DFT results

| Formula | Symmetry | System | Functional | Calculated E_gap [eV] | observed |
|---|---|---|---|---|---|
| sphalerite-type CdTe | - | -0.5% strain applied along the [111] axis | DFT-HSE06 | 1.51 | unstrained CdTe (cubic, F-43m): band gap = 1.45 eV |
| Sb2Se2Te | R-3m | -3% uniaxial strain along [11-20] | HSE12s+SOC | 0.41 | - |
| Cl6Cs2Pt | Fm-3m, #225 | - | HSEsol | 3.54 | optical gap = 2.16 eV (powder) |
| TeO2 | C2 | at 3 GPa | DD-r2SCANH | 4.32 | TeO2 (amorphous) at ambient pressure: optical gap = 3.79 eV (UV optical absorption) |
| ordered In0.75Al0.25N | Pm, #6 | - | evGW0@r2SCAN | 1.07 | - |
| alpha-MgO4S | - | 7.5 GPa | DFT-HSE06 | 8.29 | - |
| Co4P4S3Se | R3, #146 | -1.2% biaxial strain parallel to (10-10) | DFT-PBEsol | 0.98 | - |
| Be4CN8Si3 | C2, #5 | -3.6% strain applied along the [001] axis | DFT-HSE06 | 4.98 | - |